compound & symmetry & theory & V/N [A^3/atom] & measured \\
\hline
MgAl10O16 & C2/m & DFT (r2SCAN) & 9.2 & - \\
InSbS4 & #82 & DFT (r2SCAN) & 28.9 & - \\
Eu5Nb4O15 & #164 & DFT (r2SCAN) & 13.1 & - \\
GdFeO3-type erbium orthoaluminate & - & hybrid DFT (HSE06) & 10.0 & - \\
Mn2RuGe & F-43m & DFT (r2SCAN) & 13.5 & - \\
Co3O2F4 & P21/c & r2SCAN+U & 10.8 & - \\
α-quartz silicon(IV) oxide & #154 & r2SCAN+rVV10 & 12.3 & volume 12.58 Å³/atom (298 K, diffraction) \\
Cs2Pb2O3 & I213 & r2SCAN+rVV10 & 26.1 & - \\
rock-salt CaS & Fm-3m & DFT (r2SCAN) & 23.1 & volume 23.03 Å³/atom (diffraction) \\
NaBeP & #194 & DFT (r2SCAN) & 17.1 & - \\
RhZn5 & #71 & DFT (r2SCAN) & 13.6 & - \\
KNa(OH)2 & #11 & DFT (r2SCAN) & 12.2 & - \\
Ag2In2GeS6 & #9 & DFT (r2SCAN) & 23.6 & - \\
defect chalcopyrite cadmium gallium sulfide & - & DFT (r2SCAN) & 22.8 & volume 22.37 Å³/atom (diffraction) \\
tsumoite (bismuth monotelluride) & - & r2SCAN+rVV10 & 34.9 & volume 33.89 Å³/atom (diffraction) \\
NaFeTi3O8 & #8 & r2SCAN+U & 11.2 & - \\
LaRhGe & #62 & DFT (r2SCAN) & 20.4 & - \\
Ni13Ga9 & #12 & DFT (r2SCAN) & 11.9 & volume 12.32 Å³/atom (diffraction) \\
Cs2KAsBr6 & #225 & DFT (r2SCAN) & 38.1 & - \\
1T-SnSeS & - & r2SCAN+rVV10 & 24.7 & - \\
Th2C2Te & #15 & DFT (r2SCAN) & 21.9 & - \\
half-Heusler yttrium palladium bismuthide & - & DFT (r2SCAN) & 24.9 & - \\
VFe & Pm-3m & DFT (r2SCAN) & 12.6 & volume 12.32 Å³/atom (diffraction) \\
InSbS2 & #166 & r2SCAN+rVV10 & 24.6 & - \\
Sc3Fe8Al & #156 & DFT (r2SCAN) & 14.2 & - \\
K3Mn2O8 & R-3m & r2SCAN+U & 15.4 & - \\
TbNiSi & Pnma & DFT (r2SCAN) & 17.0 & - \\
ordered CaSe0.2S0.8 & #139 & DFT (r2SCAN) & 23.7 & - \\
PbTiO4 & #109 & r2SCAN+U & 12.2 & - \\
GaHf3N2 & #194 & DFT (r2SCAN) & 14.2 & - \\
BaYAgTe3 & Cmcm & HSE06+D3 & 30.2 & volume 31.42 Å³/atom (diffraction) \\
arsenolite (arsenious oxide) & - & DFT (r2SCAN) & 17.6 & volume 16.98 Å³/atom (diffraction) \\